CaCdSn (P-62m): calculated and measured properties

Lattice constant a: experiment: 7.632 Å; 7.627 Å (single crystal, powder XRD) | calculated: LDA 7.452 Å; GGA-PBEsol 7.556 Å
Lattice constant c: experiment: 4.7 Å; 4.7 Å (single crystal, powder XRD) | calculated: GGA-PBEsol 4.623 Å; LDA 4.565 Å